Within GGA-PBEsol, orthorhombic ordered Ge0.5Si0.5O2 (space group No. 65) (under biaxial strain of -1.5% in the (001) plane) is found to have a lattice constant a of 5.971 Å, a lattice constant b of 6.037 Å, a lattice constant c of 2.810 Å, a density of 5.399 g/cm³, a mean distance to the nearest neighbour of 1.795 Å and a shortest distance from Ge to its first shell of neighbours of 1.860 Å. TaMoC2 (space group R-3m) (at 9 GPa) was studied in GGA-PBE, where its lattice constant a equals 3.108 Å, its lattice constant c equals 15.10 Å, its density equals 11.87 g/cm³, its mean distance to the nearest neighbour equals 2.190 Å, its shortest distance from C to its first shell of neighbours equals 2.189 Å and its longest distance from C to its first shell of neighbours equals 2.194 Å. orthorhombic NaH2AlCO5 (space group No. 74) (uniaxial strain ε = -1% along [001]) was studied in GGA-PBEsol, where its lattice constant a equals 5.597 Å, its lattice constant b equals 6.789 Å, its lattice constant c equals 10.17 Å, its density equals 2.476 g/cm³, its mean distance to the nearest neighbour equals 1.339 Å and its shortest distance from Na to its first shell of neighbours equals 2.336 Å. In the lab, NaH2AlCO5 (Imma) shows a = 5.585, b = 6.759, c = 10.425 Å (diffraction, on the paper's own axes). In the lab, unstrained NaH2AlCO5 (dawsonite, Imma) shows a density of 2.4 g/cm³. CaCu5-type LaNi5 (under biaxial strain of +3% in the (11-20) plane) was studied in GGA-PBEsol, where its lattice constant a equals 4.993 Å, its lattice constant c equals 4.036 Å, its density equals 8.491 g/cm³, its mean distance to the nearest neighbour equals 2.498 Å, its shortest distance from Ni to its first shell of neighbours equals 2.390 Å and its longest distance from Ni to its first shell of neighbours equals 2.512 Å. Experiment gives unstrained LaNi5 (CaCu5 type, P6/mmm) a = 5.02, c = 3.98 Å. Experiment gives unstrained LaNi5 (P6/mmm) a density of 8.3 g/cm³ (298 K, as-cast). Within GGA-PBE, tetragonal C2TaV (space group No. 123) is found to have a lattice constant a of 3.078 Å, a lattice constant c of 4.333 Å, a density of 10.35 g/cm³ and a mean distance to the nearest neighbour of 2.167 Å. tetragonal CoCu2Mg (space group No. 111) was studied in GGA-PBE, where its lattice constant a equals 5.419 Å and its lattice constant c equals 7.189 Å. Within GGA-PBEsol, Nd2NiSi3 (space group P-6m2) is found to have a lattice constant a of 3.997 Å, a lattice constant c of 8.218 Å, a density of 6.302 g/cm³ and a mean distance to the nearest neighbour of 2.556 Å. BaCdPF (space group P4/nmm) (+1.5% biaxial strain in the (001) plane) was studied in LDA, where its lattice constant a equals 4.317 Å, its lattice constant c equals 9.054 Å, its density equals 5.900 g/cm³, its mean distance to the nearest neighbour equals 2.632 Å, its shortest distance from Cd to its first shell of neighbours equals 2.675 Å and its longest distance from Cd to its first shell of neighbours equals 3.052 Å. In experiments on unstrained BaCdPF (P4/nmm), a = 4.33 Å (powder). orthorhombic O3PbZr (space group No. 38) (under biaxial strain of -0.8% in the (010) plane) was studied in r²SCAN, where its lattice constant a equals 4.104 Å, its lattice constant b equals 5.932 Å, its lattice constant c equals 5.974 Å, its density equals 7.910 g/cm³, its mean distance to the nearest neighbour equals 2.098 Å and its shortest distance from Zr to its first shell of neighbours equals 2.020 Å. As measured, O3PbZr (Amm2) has a = 4.134, b = 5.89, c = 5.897 Å (diffraction, on the paper's own axes). As measured, unstrained O3PbZr (Pbam) has a density of 8.3 g/cm³. Within GGA-PBE, rhombohedral As4B2Ga3Sb (space group No. 160) is found to have a lattice constant a of 3.871 Å, a lattice constant c of 48.12 Å, a density of 5.203 g/cm³, a mean distance to the nearest neighbour of 2.290 Å, a shortest distance from B to its first shell of neighbours of 2.082 Å and a longest distance from B to its first shell of neighbours of 2.321 Å. SnHf3O8 (space group P3m1) (+1.5% biaxial strain in the (0001) plane) was studied in LDA, where its lattice constant a equals 6.365 Å, its lattice constant c equals 10.02 Å, its density equals 3.696 g/cm³, its mean distance to the nearest neighbour equals 1.921 Å, its shortest distance from Sn to its first shell of neighbours equals 1.922 Å and its longest distance from Sn to its first shell of neighbours equals 1.929 Å. Within r²SCAN, tetragonal C3GePb4 (space group No. 115) is found to have a lattice constant a of 3.871 Å, a lattice constant c of 11.64 Å, a density of 8.922 g/cm³, a mean distance to the nearest neighbour of 2.378 Å, a shortest distance from Ge to its first shell of neighbours of 2.716 Å and a longest distance from Ge to its first shell of neighbours of 2.716 Å. Within LDA, orthorhombic AgAuSb2 (space group No. 65) (at p = 4.5 GPa) is found to have a lattice constant a of 3.053 Å, a lattice constant b of 5.471 Å, a lattice constant c of 9.816 Å, a density of 11.11 g/cm³, a mean distance to the nearest neighbour of 2.887 Å and a shortest distance from Sb to its first shell of neighbours of 2.883 Å. trigonal O8Si3Ti (space group No. 156) was studied in r²SCAN, where its lattice constant a equals 5.364 Å, its lattice constant c equals 8.956 Å, its density equals 1.935 g/cm³, its mean distance to the nearest neighbour equals 1.623 Å, its shortest distance from Ti to its first shell of neighbours equals 1.771 Å and its longest distance from Ti to its first shell of neighbours equals 1.816 Å. trigonal ordered Cd0.75Hg0.25S (space group No. 156) was studied in r²SCAN, where its lattice constant a equals 4.177 Å, its lattice constant c equals 13.58 Å, its density equals 5.390 g/cm³ and its mean distance to the nearest neighbour equals 2.551 Å. Within GGA-PBE, tetragonal Cu2Te2Tl (space group No. 139) (under biaxial strain of +0.5% in the (001) plane) is found to have a lattice constant a of 4.052 Å, a lattice constant c of 15.61 Å, a density of 7.603 g/cm³, a mean distance to the nearest neighbour of 2.837 Å, a shortest distance from Te to its first shell of neighbours of 2.642 Å and a longest distance from Te to its first shell of neighbours of 2.642 Å. Experiment gives unstrained Cu2Te2Tl (I4/mmm) c = 15.21 Å (single crystal, single-crystal X-ray diffraction). Within PBE+U, GdNi7Au2Ag2 (space group R-3m) is found to have a lattice constant a of 5.039 Å and a lattice constant c of 24.17 Å. monoclinic Cu3Pt (space group No. 12) was studied in GGA-PBEsol, where its lattice constant a equals 8.565 Å, its lattice constant b equals 2.719 Å, its lattice constant c equals 4.377 Å, its density equals 12.89 g/cm³, its mean distance to the nearest neighbour equals 2.545 Å and its β of the conventional cell equals 102.9 °. monoclinic Si8TaW3 (space group No. 12) was studied in GGA-PBE, where its lattice constant a equals 8.582 Å, its lattice constant b equals 3.240 Å, its lattice constant c equals 12.58 Å, its density equals 9.505 g/cm³, its mean distance to the nearest neighbour equals 2.634 Å and its β of the conventional cell equals 107.0 °. tetragonal O5SiW (space group No. 107) (at p = 1.5 GPa) was studied in GGA-PBE, where its lattice constant a equals 4.944 Å, its lattice constant c equals 8.553 Å, its density equals 4.637 g/cm³, its mean distance to the nearest neighbour equals 1.722 Å, its shortest distance from Si to its first shell of neighbours equals 1.692 Å and its longest distance from Si to its first shell of neighbours equals 1.716 Å. Within LDA, zinc-blende AlP (space group F-43m) is found to have a lattice constant a of 5.433 Å, a density of 2.401 g/cm³ and a mean distance to the nearest neighbour of 2.352 Å. Experimentally, AlP (F-43m) has a = 5.463 Å (298 K) and a density of 2.42 g/cm³ (zincblende, 298 K). Within GGA-PBEsol, monoclinic CoNiPt2 (space group No. 8) is found to have a lattice constant a of 8.793 Å, a lattice constant b of 2.668 Å, a lattice constant c of 4.505 Å, a density of 16.27 g/cm³, a mean distance to the nearest neighbour of 2.568 Å and a β of the conventional cell of 101.4 °. Within rev-vdW-DF2, rhombohedral Ge4SSnTe4 (space group No. 160) is found to have a lattice constant a of 4.192 Å, a lattice constant c of 53.47 Å, a density of 5.827 g/cm³, a mean distance to the nearest neighbour of 2.825 Å, a shortest distance from Te to its first shell of neighbours of 2.842 Å and a longest distance from Te to its first shell of neighbours of 3.217 Å. Within GGA-PBEsol, rhombohedral Li2NbO6Ta (space group No. 146) (at p = 9 GPa) is found to have a lattice constant a of 5.102 Å, a lattice constant c of 13.48 Å, a density of 6.289 g/cm³, a mean distance to the nearest neighbour of 1.916 Å, a shortest distance from Ta to its first shell of neighbours of 1.894 Å and a longest distance from Ta to its first shell of neighbours of 2.074 Å.